formula & symmetry & system & measured & theory & volume [Å³/atom] \\
\hline
monoclinic C$_{2}$H$_{5}$N$_{3}$O$_{3}$ & Cc & under 4 GPa pressure & C2H5N3O3 (Cc) at ambient pressure: volume = 8.42 Å³/atom (77 K, diffraction) & rVV10 & 7.3 \\
orthorhombic In$_{2}$O & Imma & - & - & r²SCAN & 19.3 \\
orthorhombic PdPt$_{5}$B$_{2}$ & Immm & - & - & r²SCAN & 13.5 \\
tetragonal Nb$_{5}$Ge$_{3}$ & I4/mcm & under 15 GPa pressure & - & r²SCAN & 15.7 \\
Ru3Ir & P3m1 & -2.4% biaxial strain in the (0001) plane & - & GGA-PBEsol & 13.0 \\
hexagonal LuAu$_{2}$ & P6/mmm & - & - & OFR2 & 20.0 \\
rock-salt BaO & Fm-3m & - & - & PET-OMat-S (machine-learned potential) & 22.1 \\
tetragonal LiO$_{2}$F & P4$_{2}$/ncm & - & - & SevenNet-l3i5+D3(BJ) (machine-learned potential) & 14.1 \\